How well do first-principles methods describe Na3Gd(CO3)3 (Ama2)?

Volume: calculated: r2SCAN 12.03 Å³/atom | experiment: 12.14 Å³/atom (293 K, diffraction)